HoLuF6 in Fm-3m; r2SCAN0 (remark: without LO-TO splitting); top zone-centre optical mode: 621 cm⁻¹
Sc18CO6N11 in Pmm2; r2SCAN, for the best-conducting or the mean polarisation; lowest plasmon energy (best-conducting or mean polarization): 1.88 eV
molybdic anhydride (MoO3) in P31c; HSE06, of the electrons alone, at long wavelengths; birefringence δ: 0.157; n: 2.189 [expt.: MoO3 (Pnma): refractive index 2.3]
post-perovskite CaPtO3; hybrid DFT (HSE06); calculated smallest direct band-gap energy Eg,dir: 3.21 eV
SrWON2 in Pna2_1; r2SCANh; calculated smallest direct band-gap energy Eg,dir: 1.77 eV; calculated electronic band gap Eg with SOC included: 1.74 eV; density: 8.04 g/cm³; energy relative to competing phases: -23 meV per atom
tetragonal barium dioxide in I4/mmm; rev-vdW-DF2; volume: 16.5 Å3/atom [expt.: volume 16.33 Å³/atom (diffraction)]
Hf2BeB3 in Pmm2; DFT (r2SCAN); formation energy: -0.88 eV per atom
Cu2CdGeSe2S2 in C2; DFT (r2SCAN); a-axis lattice thermal conductivity at room temperature (r2SCAN, phonon BTE): 3.68 W/mK; BTE-calculated b-direction phonon thermal conductivity κph at room temperature in r2SCAN: 3.74 W/mK; lattice thermal conductivity along [001] at room temperature obtained by solving the BTE with r2SCAN force constants: 3.95 W/mK; phonon mean-free-path at a normalised accumulated thermal conductivity of 0.5 at room temperature (Peierls–Boltzmann equation, r²SCAN): 139.7 nm; average lattice thermal conductivity κL at room temperature without isotope scattering (Boltzmann transport equation, r2SCAN): 3.77 W/mK; four-phonon contribution to the total scattering rate of heat-carrying phonons at room temperature (BTE, r2SCAN): 13.7 %
RbGaP2 in P2_1, temperature: 300; derived from AMSET without the carriers' screening of phonons (r2SCAN's bands fitted to HSE06's, with spin-orbit coupling), and from the phonons' Boltzmann equation (r2SCAN); peak p-type ZT at 900 K with the lattice thermal conductivity scaled from 300 K: 0.85
PdIn in Pm-3m; DFT (r2SCAN); width of the photon-energy range with indefinite permittivity: 0.00 eV; chroma C*: 1; lightness in CIE L*a*b* colour space: 72; colour coordinate a*: 1; b* (yellowness/blueness): 0.0; lowest principal plasma energy: 7.99 eV
matlockite-type calcium hydride bromide; r2SCAN+rVV10; volume: 19.3 Å3/atom [expt.: volume 19.62 Å³/atom (diffraction)]
YTa2N4 in Cmcm; DFT (r2SCAN); highest Γ-point phonon frequency without LO–TO splitting: 742 cm⁻¹; frequency of the lowest-lying optical mode: 70 cm⁻¹; frequency of Y vibrating in phase with its periodic images: 187 cm⁻¹
Bi2SF4 in R-3m; HSE06+D3; net magnetization: 0.00 μB per atom
ScOsSi3 in Cmmm; revTPSS; formation energy: -0.46 eV per atom
TiOS in P2_13; r2SCAN+rVV10; modulus of elasticity in shear: 66 GPa; Young modulus: 175 GPa
KPdSe2 in R-3m; DFT (r2SCAN); density: 4.18 g/cm³; energy relative to competing phases: 88 meV per atom; cohesion energy: 3.23 eV per atom
ZnGa2ON2 in P3m1, start: HSE06; GW (G0W0 from HSE06); calculated bandgap energy: 2.86 eV
CaBi2Te4 in R-3m; r2SCAN+rVV10; volume: 34.4 Å3/atom
LiBe5NOF12 in Cm, (11-1) surface; r2SCAN+rVV10 (remark: may be polar); surface formation energy: 0.29 J m-2
KInP in C2/m; ensemble Monte Carlo (on r2SCAN's valleys corrected by HSE06) (remark: with couplings borrowed from higher states); drop in electron drift velocity from its peak to its value at twice the peak field: 17 %; electron vd,max: 1.10 10⁷ cm/s; electric field to reach 90% of the maximum electron drift velocity: 62 kV/cm; longitudinal electron mobility (∥ E, Monte Carlo): 230 cm2/V·s; electron ⟨E⟩ at 100 kV/cm: 0.227 eV; average electron velocity over the first 50 nm at 100 kV/cm: 1.35 10⁷ cm/s
ordered AgCdGa0.75Al0.25Te1.5Se1.5 in P2; DFT (r2SCAN); energy relative to competing phases: 25 meV per atom
ordered NiSb0.5As0.5 in P-6m2; r2SCAN+rVV10; K0: 141 GPa
Rb3Au3Zn4 in P-3m1, (11-26) surface plane; DFT (r2SCAN); workfunction: 2.69 eV
Cs2Cl in I4/mmm; vdW-DF3-opt2; volume: 52.5 Å3/atom
ZnAlON in Pmm2; DFT (r2SCAN); formation energy: -1.64 eV per atom
Ba2PbHgO6 in C2/m; DFT (r2SCAN); formation energy: -1.53 eV per atom
Sr2LaCu2Si2S in R-3m; DFT (r2SCAN); volume: 23.4 Å3/atom
Ti4VC5 in C2/m; DFT (r2SCAN); formation energy: -0.90 eV per atom
Sc4PdAu5 in P4/mmm; DFT (r2SCAN); formation energy: -0.86 eV per atom
PbP2N4 in P6_3; hybrid DFT (HSE06); calculated smallest direct band-gap energy Eg,dir: 4.18 eV
LiCaAg2SnBi in P-4m2; r2SCAN, from the optical spectrum; intraband plasma frequency: 4.09 eV
MgIn2SnN4 in Pmn21, (100) surface; DFT (r2SCAN); surface formation energy: 1.65 J m-2